First-principles data

Calculations on orthorhombic Mn5Ge2Si in #63 with DFT (r2SCAN) yield a volume of 13 Å³ per atom.
Calculations on orthorhombic BeAl2SiN4 in #33 with DFT (r2SCAN) yield a volume of 9 Å³ per atom.
With r²SCAN+U, we obtain for rhombohedral Mg2HfTiO6 in #146 a volume of 11 Å³ per atom.
Calculations on orthorhombic Ca(BF4)2 in #62 with DFT (r2SCAN) yield a volume of 13 Å³ per atom. As measured, Ca(BF4)2 (Pbca) has a volume of 12.56 Å³/atom (diffraction).
With r²SCAN+rVV10, we obtain for monoclinic Pd3AuNb2Te12 in #12 a volume of 27 Å³ per atom.
With DFT (r2SCAN), we obtain for tetragonal NdCo4B4 in #86 a volume of 10 Å³ per atom. In experiments on NdCo4B4 (P42/n), the volume is 10.61 Å³/atom (diffraction).
Calculations on Cu3WAsSe3 in Pma2 with DFT (r2SCAN) yield a volume of 22 Å³ per atom.
With DFT (r2SCAN), we obtain for ZnAl in R-3m a volume of 15 Å³ per atom.
With DFT (r2SCAN), we obtain for orthorhombic WRe2Fe2CoP3 in #62 a volume of 12 Å³ per atom.
With hybrid DFT (HSE06), we obtain for orthorhombic ThB4O8 in #62 a volume of 9 Å³ per atom.
Calculations on triclinic K4Na2LiAl3Ge2O12 in #1 with DFT (r2SCAN) yield a volume of 14 Å³ per atom.
With hybrid DFT (HSE06), we obtain for Mg6PtO8 in Cmcm a volume of 10 Å³ per atom.
With DFT (r2SCAN), we obtain for tetragonal CaMnSiH in #129 a volume of 16 Å³ per atom.
Calculations on trigonal Ba3H2Si2O6 in #143 with r²SCAN+rVV10 yield a volume of 17 Å³ per atom.
With DFT (r2SCAN), we obtain for cubic Ag8Sb6O19 in #197 a volume of 13 Å³ per atom.
With r²SCAN+rVV10, we obtain for orthorhombic NaOH·H2O in #61 a volume of 9 Å³ per atom.
With DFT (r2SCAN), we obtain for Sr2CdMoO6 in P21/c a volume of 14 Å³ per atom.
Calculations on RbK28Li3Si32 in R-3 (no spin) with r²SCAN+rVV10 yield a volume of 31 Å³ per atom.
With DFT (r2SCAN), we obtain for monoclinic V8S7 in #6 a volume of 16 Å³ per atom.
Calculations on triclinic Tl9BiHTe6 in #1 (spin-paired calculation) with DFT (r2SCAN) yield a volume of 33 Å³ per atom.
With DFT (r2SCAN), we obtain for Zr4Rh2B11 in R-3m a volume of 10 Å³ per atom.
With DFT (r2SCAN), we obtain for monoclinic LiGd2SiB3O10 in #7 a volume of 10 Å³ per atom.
Calculations on beta-CsBiS2 in #14 with DFT (r2SCAN) yield a volume of 35 Å³ per atom.
With DFT (r2SCAN), we obtain for Ti12Ni36C in P4mm (no spin) a volume of 11 Å³ per atom.
With DFT (r2SCAN), we obtain for tetragonal LiYGaPN4 in #82 a volume of 11 Å³ per atom.
Calculations on CuAl3O6 in Cm with r²SCAN+U yield a volume of 10 Å³ per atom.
Calculations on Ni2RhSb2Te2 in P-3m1 with DFT (r2SCAN) yield a volume of 21 Å³ per atom.
With r²SCAN+rVV10, we obtain for ZnAlPSe in Pmn21 a volume of 21 Å³ per atom.
With DFT (r2SCAN), we obtain for orthorhombic CoNiAs2 in #51 a volume of 14 Å³ per atom.
Calculations on orthorhombic V2TeO7 in #19 with DFT (r2SCAN) yield a volume of 17 Å³ per atom.
Calculations on hexagonal YHI2 in #194 with r²SCAN+rVV10 yield a volume of 27 Å³ per atom.
With r²SCAN+rVV10, we obtain for Sr2YS3 in C2/m a volume of 25 Å³ per atom.